DFT results

1. LaCuSeTe in R-3m: GAM volume 29.8 Å³ per atom
2. LiInAs in P-3m1: SCAN+rVV10 (remark: doubtful: the cell isn't fully relaxed) volume 22.4 Å³ per atom
3. Ni2Ga2Sn in P-3m1: r2SCAN volume 15.2 Å³ per atom
4. Al5PAsSb3 in Imm2: SevenNet-l3i5+D3(BJ) (machine-learned potential) volume 25.9 Å³ per atom
5. AgTlSe2 in R-3m: HISS volume 23.2 Å³ per atom; vs lab value: AgTlSe2 (P-31m): volume 28.01 Å³/atom (diffraction)
6. hcp elemental silver in P63/mmc, -2% biaxial strain in the (11-20) plane: PET-OMat-S (machine-learned potential) volume 17.6 Å³ per atom; vs lab value: unstrained Ag (P63/mmc): volume 17.81 Å³/atom (diffraction)
7. Rb2CsKAg4Se4 in C2/m: PBEsol volume 29.0 Å³ per atom
8. LaPdGa3 in I4mm: r2SCAN volume 20.0 Å³ per atom
9. Pd3PtSi8 in Pm-3m: AM05 volume 15.8 Å³ per atom
10. MgLaPd2Ge in I-4m2: HSE06 volume 20.4 Å³ per atom
11. MgCuZn3O5 in Imm2: HISS volume 11.7 Å³ per atom
12. Pd3CuAg2O6 in P2/m: HSE06 volume 12.9 Å³ per atom
13. LaCrO3 in R-3c: r2SCAN (remark: not the ground state) volume 11.8 Å³ per atom; vs lab value: volume 11.79 Å³/atom (diffraction)
14. pyrochlore Lu2V2O7 in Fd-3m, -1.2% uniaxial strain along [110]: MACE-MPA-0 (machine-learned potential) volume 11.2 Å³ per atom
15. Na3SH in Pm-3m: HSE06 volume 17.0 Å³ per atom
16. PtGe2 (platinum digermanide) in Pnnm: r²SCAN+rVV10 volume 17.5 Å³ per atom; vs lab value: volume 17.39 Å³/atom (diffraction)